{"compound": "TlAcO3", "space_group": "#11", "method": "r2SCAN", "volume [Å³ per atom]": 19.5}
{"compound": "ScHf3Zr2", "space_group": "#189", "method": "r2SCAN", "volume [Å³ per atom]": 22.9}
{"compound": "CaZn2As2", "space_group": "#164", "method": "HSE06+D3", "volume [Å³ per atom]": 19.9, "measured": "volume = 21.03 Å³/atom (diffraction)"}
{"compound": "Mn2Co5SiB2", "space_group": "P4/mbm", "method": "r2SCAN", "volume [Å³ per atom]": 9.8}
{"compound": "Mg15NiS16", "space_group": "#229", "method": "r2SCANh", "volume [Å³ per atom]": 17.4}
{"compound": "PtBiSb", "space_group": "P213", "method": "r2SCAN+rVV10", "volume [Å³ per atom]": 24.1}
{"compound": "Ag2MgGeS4", "space_group": "I-4", "method": "r2SCAN", "volume [Å³ per atom]": 22.4}
{"compound": "La6CoSn2", "space_group": "#225", "method": "r2SCAN", "volume [Å³ per atom]": 30.9}
{"compound": "HgGa2Se2", "space_group": "R-3m", "method": "vdW-DF3-opt2", "volume [Å³ per atom]": 27.1}
{"compound": "BaBi2O4", "space_group": "C2/m", "method": "r2SCAN", "volume [Å³ per atom]": 21.6}
{"compound": "CaNi2Si2", "space_group": "I4/mmm", "method": "r2SCAN", "volume [Å³ per atom]": 15.1}
{"compound": "Sc2TiO5", "space_group": "#36", "method": "r2SCAN+rVV10", "volume [Å³ per atom]": 12.4}
{"compound": "CuSbF6", "space_group": "#225", "method": "r2SCAN", "volume [Å³ per atom]": 16.4}
{"compound": "Ti3GaC4", "space_group": "Pm-3m", "method": "r2SCAN", "volume [Å³ per atom]": 10.3}
{"compound": "Hf2CoAl3", "space_group": "#194", "method": "r2SCAN", "volume [Å³ per atom]": 16.1}
{"compound": "Mg2Pd", "space_group": "Fd-3m", "method": "r2SCAN", "volume [Å³ per atom]": 18.1}
{"compound": "YCuTe2", "space_group": "#10", "method": "r2SCAN+rVV10", "volume [Å³ per atom]": 27.6}
{"compound": "AuSc16Mo7O48", "space_group": "#69", "method": "r2SCAN", "volume [Å³ per atom]": 11.7}
{"compound": "Cs4CaF6", "space_group": "#167", "method": "r2SCAN+rVV10", "volume [Å³ per atom]": 22.9}
{"compound": "Li2FeGaO4", "space_group": "#10", "method": "r2SCAN", "volume [Å³ per atom]": 8.9}
{"compound": "SrCd4Sn2", "space_group": "#136", "method": "r2SCAN", "volume [Å³ per atom]": 26.6}
{"compound": "BaRh", "space_group": "#63", "method": "r2SCAN", "volume [Å³ per atom]": 30.4}
{"compound": "tetragonal Zn3P2", "method": "r2SCAN", "volume [Å³ per atom]": 18.3, "measured": "volume = 18.59 Å³/atom (diffraction)"}
{"compound": "Ba2NCl", "space_group": "#166", "method": "r2SCAN+rVV10", "volume [Å³ per atom]": 27.3}